DFT results

AuSbPI in P3m1 by PBE+D3(BJ) -> computed band gap 0.00 eV
Cs2LiIrC6N6 in Fm-3m, +3.6% biaxial strain in the (001) plane by HSE06@PBE -> computed band gap 6.50 eV
FeCoPtNi in Pmmm, under biaxial strain of -0.75% in the (001) plane by WC -> computed band gap 0.00 eV
LaYSe3 in P3m1 by HSE06@PBE -> computed band gap 2.44 eV
HfSc3 in P-6m2 by PBE -> computed band gap 0.00 eV
GaScO3 in R3c, -1.6% strain applied along the [11-20] axis by PBE -> computed band gap 3.58 eV
MgLaLuO4 in I4mm by PBE0@PBE -> computed band gap 5.37 eV
PbAl2HfO6 in R32 by LDA (VWN) -> computed band gap 2.31 eV
Zn6WTeN8 in Pm, +2.4% strain applied along the [001] axis by HSE06@PBE -> computed band gap 2.45 eV
ordered Ge1.5Si1.5N4 in C2 by HSE06@PBE -> computed band gap 4.52 eV
Al6N3P2As in P3m1, lattice fixed to that of Ga6N3P2As by HSE06 -> computed band gap 0.00 eV
ordered ZnS0.5Se0.5 in R3m by HSE06@PBE -> computed band gap 2.59 eV
TaOBr3 in C2/m by r2SCAN -> computed band gap 2.12 eV
CdCuGa4O8 in F-43m by LDA -> computed band gap 0.00 eV
HfNbW2Si4 in Pmm2 by PBE -> computed band gap 0.00 eV
CdSnAs2 in R3m, lattice fixed to that of PbSnAs2 by LDA -> computed band gap 0.00 eV [experiment: unstrained CdSnAs2 (I-42d): band gap = 0.26 eV]